Computed values

Formula, Space group, System, Method, Remark, Result, experiment
MgRb₂O₂, No. 72, -, HSE06, -, calculated smallest direct gap 4.301 eV; hole eff. mass (directional harmonic avg.) 2.074 m0; shear modulus (VRH average) 13.05 GPa; Young's modulus (Voigt–Reuss–Hill average) 35.20 GPa; Poisson's ratio (Hill) 0.349; longitudinal wave velocity of the polycrystalline aggregate 3.778 km s⁻¹, -
GeSe, R-3m, -, HSE06, -, calculated smallest direct gap 0.390 eV, "GeSe (Pnma): smallest direct gap 1.15 eV (single crystal, room-temperature absorption)"
ScN, No. 187, -, HSE06, -, calculated smallest direct gap 0.893 eV, "ScN (rock-salt, Fm-3m): smallest direct gap 2.1 eV"
Zn₃Ca₂Se₅, No. 160, -, HSE06, -, calculated smallest direct gap 2.388 eV, -
2H delafossite CuYO₂, -, -, LAK, -, calculated smallest direct gap 3.091 eV, -
AlCoRuHf, No. 216, -, HSEsol, doubtful, calculated smallest direct gap 0.551 eV, -
IrN₂, No. 14, -, r2SCAN+D3(BJ)-ATM, -, calculated smallest direct gap 1.115 eV, -
Zr₃SSe₅, No. 156, at 1 GPa, TASK, -, calculated smallest direct gap 1.570 eV, -
HfRb₂Cl₆, No. 164, -, evGW0@r2SCAN, -, calculated smallest direct gap 7.401 eV, -
Li₂GeSe₂Te, No. 44, -, AM05, -, calculated smallest direct gap 1.197 eV, -
CdPbSrO₂ICl, No. 8, -, HISS+SOC, -, calculated smallest direct gap 4.023 eV, -
HfSn4S6Se4, P3m1, "+1.5% biaxial strain in the (0001) plane, other dimensions held", DSH, -, calculated smallest direct gap 1.853 eV, -